DFT results

Q: What does PET-OMat-S (machine-learned potential) give for InAlP2 (space group P-4m2)?
A: The atomic volume is 23 Å3/atom.

Task: estimate the DFT-PBEsol result for CCaN2 (space group No. 166).
Answer: atomic volume 14 Å3/atom
As measured, CCaN2 (R-3m) has a volume of 14.54 Å³/atom (diffraction).